Simulation summary

formula & symmetry & system & theory & remark & result & measured \\
\hline
MgCo2Zn3Si2 & P3m1 & - & vdW-DF2 & - & DOS near E$_F$ (about ±0.4 eV) 0.311 states/eV per atom & - \\
RbTlK2Cd2O4 & P4mm & 2 + 2 superlattice & DFT-r2SCAN & - & E$_{form}$ -1.07 eV atom⁻¹ & - \\
LaNiSnSi & Cmcm, No. 63 & - & DFT-r2SCAN & - & unit-cell parameter a 4.305 angstrom; lattice constant b 17.77 angstrom; c-axis lattice parameter 4.348 angstrom; crystal density 6.879 g cm⁻³; avg. NN distance r$_{NN}$ 2.612 angstrom; average distance between Si and its 4 nearest neighbours 2.378 angstrom & - \\
Mn$_{10}$FeCo & Cmmm, No. 65 & superlattice with 2/2 periodicity & MACE-MPA-0 (machine-learned potential) & - & E$_{form}$ -0.02 eV atom⁻¹ & - \\
cubic CaGeO$_3$ perovskite & - & - & SCAN & - & E$_{form}$ -2.48 eV atom⁻¹ & CaGeO3 (P-1): formation enthalpy -1280 kJ/mol (298 K, thermochemical tables) \\
Mg$_2$ScN & R-3m, No. 166 & - & DFT-PBEsol & - & mean atomic volume 17.3 Å^3/atom & - \\
Cu2AlB2 & Cmmm & - & r2SCAN-L & doubtful: it includes the strain energy of another functional's geometry & E$_{form}$ 0.20 eV atom⁻¹ & - \\
wurtzite CdSe & P6$_3$mc, No. 186 & - & DFT-HSE06 & - & mean atomic volume 29.0 Å^3/atom & volume 28.05 Å³/atom (diffraction) \\
LaCoCuSi$_2$ & P4/nmm, No. 129 & - & DFT-PBEsol & - & DOS near E$_F$ (about ±0.4 eV) 0.656 states/eV per atom & - \\
Ba$_8$PbGeP$_2$ & P4/mmm, No. 123 & superlattice with 2/2 periodicity & DFT-PBEsol & - & E$_{form}$ -0.67 eV atom⁻¹ & - \\
EuZnGe & P6$_3$/mmc, No. 194 & - & mBEEF & - & magnetization M 2.34 μB per atom & saturation moment per atom 2.333 μB (hexagonal ZrBeSi-type, single crystal, in a saturating field, 1.8 K, SQUID magnetometry) \\
Pd$_4$TeS & P-6m2, No. 187 & superlattice with 1/1 periodicity & DFT-PBEsol & - & E$_{form}$ -0.16 eV atom⁻¹ & - \\